DFT results

formula, symmetry, system, method, average volume per atom [A^3/atom], observed
cubic sodium thioantimonate, -, -, rSCAN, 23, Na3SbS4 (P-421c): volume 23.39 Å³/atom (diffraction)
RhCu2Al6, C2/m, at 10 GPa, DFT (r2SCAN), 15, -
hexagonal zinc telluride, No. 186, -, DFT-LDA, 27, volume 27.59 Å³/atom (diffraction)
In3P2As, P3m1, -, SevenNet-l3i5 (machine-learned potential), 27, -
CdSnS2, P4mm, -, DFT-LDA, 23, -
orthorhombic Ti₃VSi₂Ge₂, No. 47, +1.6% (001) biaxial strain, DFT (PBE), 15, -
tetragonal MoCu, No. 123, -, DFT (PBEsol), 13, -
trigonal ordered SnS₀.₅Se₁.₅, No. 156, -, PBE+D3(BJ), 25, -
tetragonal Ca₂WTeO₈, No. 82, -2% (100) biaxial strain, DFT (PBEsol), 13, -
rhombohedral TaNbVC₂, No. 160, -, PET-OMAD-S (machine-learned potential), 12, -
monoclinic Pd₃Ir₂NiSi₃, No. 6, -, SevenNet-l3i5 (machine-learned potential), 14, -
hexagonal close-packed manganese, -, -, MACE-MPA-0 (machine-learned potential), 11, Mn (I-43m): volume 12.20 Å³/atom (diffraction)
trigonal ordered Ga₀.₂₅In₀.₇₅N, No. 156, -, DFT (PBEsol), 14, -
tetragonal HfNi₂Si₂, No. 139, -, MACE-MPA-0 (machine-learned potential), 14, -
trigonal copper(II) bromide, No. 164, -, vdW-DF, 25, "CuBr2 (C2/m): volume 25.58 Å³/atom (293 K, diffraction)"
tetragonal CdPbSe₂, No. 99, 2 GPa, rev-vdW-DF2, 26, -